Computed values

CoIr7O48Sr24 (space group P-1) was studied in r2SCAN, where its formation energy from the elements equals -2.29 eV per atom.

Ge3Hf3Mo2 (space group P6_3/mcm) was studied in r2SCAN, where its formation energy from the elements equals -0.58 eV per atom.

Within r2SCANh, Ca16Ge15O48Sn (space group P-1) is found to have a mean atomic volume of 10.4 Å^3/atom.

Within PBEsol, the (001) surface of HfZn2Al (space group P4/mmm) is found to have a surface formation energy of 1.86 J m⁻².

Sc16GaGe7Se32 (space group P-43m) was studied in PBEsol, where its formation energy from the elements equals -1.24 eV per atom.

Within r2SCAN+rVV10, CuSiY2 (space group Amm2) is found to have a shear elastic modulus of 50 GPa and a modulus of elasticity of 123 GPa.

B2Rh5Sc2Si (space group P4/mbm) was studied in r2SCAN, where its magnetization M equals 0.00 μ_B/atom.

Within r2SCAN+rVV10, PbPd5Se2 (space group I4/mmm) is found to have a magnetization M of 0.00 μ_B/atom.

In experiments on Ba2O4Pb (I4/mmm), the volume is 17.44 Å³/atom (diffraction). Ruddlesden-Popper Ba2O4Pb was studied in r2SCAN, where its mean atomic volume equals 17.8 Å^3/atom.

IrNi2 (space group Cmcm) was studied in PBEsol, where its shear elastic modulus equals 127 GPa and its modulus of elasticity equals 331 GPa.

Y11CrF36 (space group P1) was studied in r2SCAN (remark: the magnetic order is undecided), where its largest atom-resolved magnetic moment equals 2.39 Bohr magnetons, its saturation magnetization equals 0.06 T and its ferromagnetic stabilization energy relative to the lowest competing magnetic order equals 0.0 meV per magnetic atom.

The (3 3 1) surface plane of Hf2OsRh (space group Fm-3m) was studied in r2SCAN, where its work function equals 3.98 eV.

The (01-12) surface plane of B2MgO6Zr (space group R-3) (slab: large) was studied in the study of adsorption in HSE06+D4 (starting from r2SCAN's structures), where its E_ads of OH (HSE06+D4) equals 2.10 eV.

Within RPBE, the (210) surface of TaRhGe (space group Pnma) is found to have a ΔE_CO* (RPBE) of -1.398 eV.

Au7Ge2K4 (space group R-3m) was studied in r2SCAN, where its bulk elastic modulus equals 47 GPa.

Within DD-r2SCANH with spin-orbit coupling, O5WZr (space group C2/c) is found to have a calculated band gap of 5.52 eV.